Simulation summary

Task: estimate the PET-MAD-S 1.6 (machine-learned potential) result for tetragonal RuSn₂ (#140).
Answer: volume per atom 20 Å3/atom
Experiment gives it a volume of 19.37 Å³/atom (diffraction).

Q: What does r2SCAN+D3(BJ) give for rhombohedral Se (#166)?
A: The volume per atom is 26 Å3/atom.
Experimentally, Se (P21/c) has a volume of 28.47 Å³/atom (173 K, diffraction).

Q: What does DFT-PBEsol give for tetragonal VMo₂SiN₂ (#99)?
A: The volume per atom is 11 Å3/atom.

Q: What does PET-MAD-S 1.6 (machine-learned potential) give for B2 PtAl?
A: The volume per atom is 15 Å3/atom.

Q: What does DFT-r2SCAN give for orthorhombic Ba₂SrCaP₂O (#67)?
A: The volume per atom is 27 Å3/atom.

Task: estimate the DFT-r2SCAN result for monoclinic MgBeZn₄S₆ (#8) (under uniaxial strain of -2% in the [100] direction).
Answer: volume per atom 19 Å3/atom

Task: estimate the DFT-r2SCAN result for Ga5AlN2As4 (Cm) (-3% uniaxial strain along [001]).
Answer: volume per atom 18 Å3/atom

Q: What does DFT-r2SCAN give for rhombohedral Sn₂HgZn₂Te₅ (#160)?
A: The volume per atom is 36 Å3/atom.